{"compound": "potassium tetrafluorocuprate(II)", "space_group": "C2/m", "method": "DFT (PBE)", "cell volume per atom [A^3/atom]": 15.9, "expt.": "K2CuF4 (I4/mmm): volume 15.64 Å³/atom (diffraction)"}
{"compound": "NiPt2CoSi4", "space_group": "Pm", "system": "(001) in-plane biaxial strain of +1.5%", "method": "DFT (PBE)", "cell volume per atom [A^3/atom]": 13.9}